LDA predicts that Pb2SSe (I41/amd) (at 1 GPa) (remark: doubtful: the gap is so narrow that the bands may be crossed or inverted) has a computed band gap of 0.1 eV. Experiment gives PbS0.5Se0.5 (alloy, Fm-3m) at ambient pressure a band gap of 0.33 eV (300 K).